Calculated properties

Experiment gives WS2 (P63/mmc) a highest zone-centre phonon of 438.3 cm⁻¹ (powder, 300 K, infrared reflectance). We ran r2SCAN+D3(BJ) on WS2 (space group P63/mmc) (remark: without LO-TO splitting) and found that its maximum zone-center phonon frequency (no LO-TO splitting) is 444 cm^-1.

We ran PBE+D3(BJ) on Bi3SbSe3Te3 (space group R3m, rhombohedral) (remark: without LO-TO splitting) and found that its maximum zone-center phonon frequency (no LO-TO splitting) is 175 cm^-1.

When hexagonal lanthanum oxysulphide is calculated with PBEsol (remark: without LO-TO splitting), the maximum zone-center phonon frequency (no LO-TO splitting) is 404 cm^-1.

We ran PBEsol on scandium orthoaluminate (ScAlO3) (space group R3c, rhombohedral) (uniaxially strained by -2.4% along [0001]) (remark: without LO-TO splitting) and found that its maximum zone-center phonon frequency (no LO-TO splitting) is 717 cm^-1.

We ran r2SCAN on titanium orthosilicate (TiSiO4) (space group Cmmm, orthorhombic) (remark: without LO-TO splitting) and found that its maximum zone-center phonon frequency (no LO-TO splitting) is 874 cm^-1.

We ran MACE-MPA-0 (machine-learned potential) on ZrMoO5 (space group Pm) (remark: without LO-TO splitting) and found that its maximum zone-center phonon frequency (no LO-TO splitting) is 813 cm^-1.

We ran PET-OMAD-S (machine-learned potential) on LiPd (space group P-6m2, hexagonal) ((10-10) plane strained biaxially by +3%, remaining dimensions unchanged) (remark: without LO-TO splitting) and found that its maximum zone-center phonon frequency (no LO-TO splitting) is 351 cm^-1.

Experimentally, unstrained CuInO2 (3-layer polytype, R-3m) has a highest zone-centre phonon of 678 cm⁻¹ (powder, Raman). When delafossite copper indium oxide (space group R-3m, rhombohedral) (biaxial ε∥ = +1.5%, (0001) plane) is calculated with PBE (remark: without LO-TO splitting), the maximum zone-center phonon frequency (no LO-TO splitting) is 621 cm^-1.